sodium thallium zinc fluoride NaTlZn<sub>2</sub>F<sub>6</sub> (Pmm2), at 2.5 GPa by WC => volume 12.9 Å³ per atom
CsCl-type rhodium aluminide by SCAN => volume 13.1 Å³ per atom
iridium platinum silicide IrPtSi<sub>2</sub> (Pmn2<sub>1</sub>), +1% uniaxial strain along [100] by PET-OMAD-S (machine-learned potential) => volume 14.5 Å³ per atom
As1 In4 P1 Sb2 (Pm) by PET-OMAD-S (machine-learned potential) => volume 30.4 Å³ per atom
Cd2 Hg2 S2 Se1 Te1 (Pm), +0.8% uniaxial strain along [001] by Stillinger-Weber (force field) => volume 27.8 Å³ per atom
Pt<sub>6</sub>AgIn intermetallic (P4/mmm) by MACE-MPA-0 (machine-learned potential) => volume 16.3 Å³ per atom
MgZnO2 (P4/mmm), +1.5% biaxial strain in the (001) plane by PET-OMAD-S (machine-learned potential) => volume 9.7 Å³ per atom
ordered RuGe<sub>0.25</sub>Sn<sub>0.75</sub> (R3) by DFT (PBE) => volume 16.9 Å³ per atom
calcium tin iodide Ca<sub>3</sub>SnI<sub>8</sub> (P3m1), +0.5% biaxial strain in the (0001) plane by rev-vdW-DF2 => volume 40.5 Å³ per atom
lithium chromium oxide Li<sub>4</sub>Cr<sub>5</sub>O<sub>12</sub> (P-3) by PBE+U => volume 9.7 Å³ per atom
vanadium nickel silicide V<sub>6</sub>Ni<sub>7</sub>Si<sub>16</sub> (Fm-3m) by DFT (PBE) => volume 12.4 Å³ per atom
barium zirconium titanium oxide Ba<sub>3</sub>ZrTi<sub>2</sub>O<sub>9</sub> (P4mm), +1% uniaxial strain along [100] by DFT (PBEsol) => volume 13.5 Å³ per atom
CuO (cupric oxide) (P4<sub>2</sub>/mmc), -0.75% uniaxial strain along [001] by PET-OMAD-S (machine-learned potential) => volume 10.7 Å³ per atom [experimental value: unstrained CuO (C2/c): volume 9.85 Å³/atom (diffraction)]
calcium tin zinc selenide CaSn<sub>2</sub>ZnSe<sub>4</sub> (P4mm), at 2 GPa by rev-vdW-DF2 => volume 24.5 Å³ per atom
Nb<sub>2</sub>C (diniobium carbide) (P-3m1) by DFT (PBEsol) => volume 13.8 Å³ per atom
vacancy-ordered double perovskite potassium hexabromostannate (Fm-3m) by SevenNet-0 (machine-learned potential) => volume 35.1 Å³ per atom
titanium dioxide(B), -1% uniaxial strain along [010] by DFT (PBE) => volume 12.2 Å³ per atom [experimental value: unstrained TiO2 (P42/mnm): volume 10.38 Å³/atom (diffraction)]
TaMoPt<sub>2</sub> intermetallic (Pmm2) by DFT (PBEsol) => volume 15.4 Å³ per atom
δ-Sb<sub>2</sub>Te, -0.5% biaxial strain in the (0001) plane by PBE+D3(BJ) => volume 30.6 Å³ per atom
Al1 Nb1 O8 Ta1 Y1 (P2), +1% uniaxial strain along [010] by SevenNet-0 (machine-learned potential) => volume 12.0 Å³ per atom
ordered Sc<sub>0.5</sub>In<sub>0.5</sub>N (P3m1) by revTPSS => volume 15.2 Å³ per atom
Bi1 Ge1 Te2 (R-3m) by PET-OMAD-S (machine-learned potential) (remark: doubtful: it relaxed to a cell whose proportions differ from the given one's by over 8%) => volume 28.7 Å³ per atom
strontium hafnium tin oxide Sr<sub>2</sub>HfSnO<sub>6</sub> (P4/mmm) by DFT-LDA => volume 13.3 Å³ per atom
Hf2ZrTiS8 (P-42m) by DFT-LDA => volume 18.9 Å³ per atom
As2 Ga1 P1 Sc2 (P-6m2) by SevenNet-l3i5 (machine-learned potential) => volume 24.8 Å³ per atom
bcc iron by AM05 => volume 10.8 Å³ per atom [experimental value: volume 11.76 Å³/atom (298 K, diffraction)]
MgFe2O4 (Fd-3m) by DFT (PBEsol) (remark: not the ground state) => volume 10.5 Å³ per atom [experimental value: volume 10.43 Å³/atom (diffraction)]
PtNi5 (C2/m) by MACE-MPA-0 (machine-learned potential) => volume 11.8 Å³ per atom
niobium manganese phosphide NbMnP (Pnma), -1% uniaxial strain along [010] by DFT (PBE) => volume 13.1 Å³ per atom
Ba2TaOsO6 (P4/mmm) by MACE-MPA-0 (machine-learned potential) => volume 13.9 Å³ per atom
ScAlO3 (R3c) by DFT (r2SCAN) => volume 9.8 Å³ per atom [experimental value: ScAlO3 (Pnma): volume 9.30 Å³/atom (293 K, diffraction)]
titanium niobium vanadium silicide Ti<sub>2</sub>NbVSi<sub>8</sub> (C222) by rev-vdW-DF2 => volume 13.9 Å³ per atom